Simulation summary

When tetragonal K2UO4 (I4/mmm, #139) is calculated with DD-r2SCANH with spin-orbit coupling, the calculated electronic band gap is 4.5 eV.
When 2H β-CuSCN is calculated with r2SCAN+rVV10, the magnetization M is 0.0 Bohr magnetons per atom.
In experiments on Li3N (P6/mmm), the band gap is 2.18 eV (hexagonal alpha-Li3N, single crystal, optical measurement). When Li3N (P6/mmm) is calculated with HSE06, the calculated electronic band gap is 2.0 eV.
When tetragonal MgRhH (P4/mmm, #123) is calculated with r2SCAN+rVV10, for the best-conducting or the mean polarisation, the energy ħω_pl of the lowest plasma resonance (highest-conductivity or mean polarisation) is 16.10 eV.
When hexagonal MoBeB4 (P6/mmm, #191) is calculated with PBE, the ΔHf is -0.1 eV atom⁻¹.
We ran LDA on Nb3AlB5 (P-62m) and found that its ρ is 6.62 g/cm^3 and its D(EF) is 0.37 per eV per atom.
We ran r2SCAN on tetragonal Mg2Au2InGa (P-4m2, #115) and found that its width of the transparency window above the lowest plasmon is 0.00 eV, its spectral bandwidth of optical hyperbolicity is 0.00 eV, its CIELAB chroma C*ab is 32, its perceptual lightness L* is 93, its a* is -10 and its colour coordinate b* is 31.
We ran Boltzmann equation in r2SCAN+rVV10 on tetragonal SmOAt (P4/nmm, #129) (temperature: 300) and found that its directionally averaged lattice thermal conductivity κL at 300 K from the r2SCAN phonon BTE is 4.85 W/(m K), its r2SCAN BTE phonon thermal conductivity κph in the direction of poorest heat conduction at 300 K is 0.86 W/(m K), its κL,max/κL,min (r2SCAN+vdW, 300 K) is 7.9, its mean relative phonon linewidth at 300 K (dispersion-corrected r2SCAN) is 1.4 % and its fraction of the phonon thermal conductivity carried by interband tunneling at 300 K (r2SCAN BTE) is 1 %.